DFT results

tetragonal Al3 Cu1 P2 Se2 (P-4m2, tetragonal) by M06-SX → computed band-gap energy 2.1 eV
rhombohedral C3 Nb2 Ti2 (R3m, rhombohedral) by r2SCAN+rVV10+SOC → cell volume per atom 12 Å³ per atom
rhombohedral Pd3 Se2 (R32, rhombohedral) by HSE06 → K0 94 GPa
CsCaBr3 (P4/mbm) by DD-r2SCANH → computed band-gap energy 7.4 eV
orthorhombic C1 Nb1 Zr2 (Cmcm, orthorhombic) by PBEsol → ΔHf -0.2 eV per atom
3C-AlN, +1.5% [001] uniaxial strain by HSE06 → computed direct band gap 5.502 eV; vs measured: AlN (F-43m): smallest direct gap = 5.93 eV (film, spectroscopic ellipsometry)
hexagonal N1 Ti1 (P6_3/mmc, hexagonal) by HSE06 → computed band-gap energy 0.0 eV; vs measured: N1 Ti1 (phase not stated): band gap = 0 eV (metallic, no gap)
monoclinic Ag2 Cu1 Ni3 O6 (C2/m, monoclinic) by PBEsol (remark: doubtful: the cell and its end members may not have kept one structure) → E_mix (ref. CuNiO2 and AgNiO2, both C2/m) 42.56 meV/atom
trigonal Ba3 Hf1 O9 Zr2 (P-3m1, trigonal) by PBEsol → static dielectric constant κ 63
hexagonal K1 Sc1 Te2 (P6_3/mmc, hexagonal) by PBEsol → cell volume per atom 31 Å³ per atom
orthorhombic Ca1 Cs2 Mg1 Se6 Y2 (Amm2, orthorhombic) by r2SCAN → harmonic mean of the directional hole effective masses 1.806 mₑ
trigonal Hf2 P1 Zr2 (P-3m1, trigonal) by SevenNet-l3i5 (machine-learned potential) → single-crystal elastic constant C44 43.88 GPa, isotropic Poisson ratio (VRH) 0.373, isotropic aggregate VP 4.172 km/s, aggregate shear-wave velocity VS 1.878 km/s, θD^el 224.9 K
tetragonal Fr2 H4 Mg1 (I4/mmm, tetragonal) by PBEsol → single-crystal elastic constant C13 6.89 GPa, single-crystal elastic constant C33 29.26 GPa, single-crystal elastic constant C44 8.97 GPa, isotropic Poisson ratio (VRH) 0.188, isotropic aggregate VP 2.467 km/s, aggregate shear-wave velocity VS 1.529 km/s
orthorhombic Cl (Cmce, orthorhombic), pressure: 2 GPa by optB86b-vdW (remark: without LO-TO splitting) → highest Γ-point phonon frequency 450 1/cm; vs measured: Cl (Cmce) at ambient pressure: highest zone-centre phonon = 539 cm⁻¹ (Raman spectroscopy)
rhombohedral Ba1 Bi2 Te4 (R-3m, rhombohedral) by HSE06 → computed direct band gap 1.006 eV
CsCaCO3F (P-6m2) by r2SCAN (remark: doubtful) → harmonic mean of the directional hole effective masses 1.725 mₑ